Computed values

Calculations on Al₃Ni₄Ru₂Ge₃ [I4/mmm] with r2SCAN yield a volume of 12.4 Å3/atom.
Calculations on Mg2CoSn [P63/mmc] (-1% uniaxial strain along [11-20]) with HSE06 yield a volume of 17.8 Å3/atom.
With PBEsol, we obtain for NbHfCSi [Pmn2₁] a volume of 14.7 Å3/atom.
With SOGGA, we obtain for AlN [F-43m] (-0.75% uniaxial strain along [111]) a volume of 10.4 Å3/atom. When unstrained AlN (P63mc) is measured, the volume is 10.43 Å³/atom (diffraction).
With PBEsol, we obtain for MoCaSe₄ [I4₁/a] a volume of 26.6 Å3/atom.
With LDA, we obtain for Al₂RbKSi₂ [P4mm] a volume of 24.3 Å3/atom.
Calculations on CaAg2Se4 [I41/a] with r2SCAN+D3(BJ) yield a volume of 23.9 Å3/atom.
Calculations on RbNCO [R3m] with r2SCAN yield a volume of 22.9 Å3/atom.
With BEEF-vdW, we obtain for Mn₃CoMgO₈ [P6₃mc] (remark: not the ground state) a volume of 10.5 Å3/atom.
Calculations on Ga₂Ir₂YMg [P-3m1] ((0001) in-plane biaxial strain of +1%) with PBEsol yield a volume of 17.4 Å3/atom.
With PBEsol, we obtain for GaAl₂NiSr₂ [P-6m2] a volume of 24.3 Å3/atom.
Calculations on ZnCuTiMg [F-43m] with WC yield a volume of 14.7 Å3/atom.
Calculations on Na₂TeBr₄I₂ [I4/m] with HSE06 yield a volume of 38.3 Å3/atom.
With PET-OMat-S (machine-learned potential), we obtain for InTi₂ZrC [P4/mmm] a volume of 16.6 Å3/atom.
With r2SCAN, we obtain for TlCu2NbS4 [Ama2] a volume of 23.4 Å3/atom.
With HSE06, we obtain for cubic inverse perovskite Sr₃GeO a volume of 25.7 Å3/atom. Experiment gives Sr3GeO (Pnma) a volume of 25.73 Å³/atom (diffraction).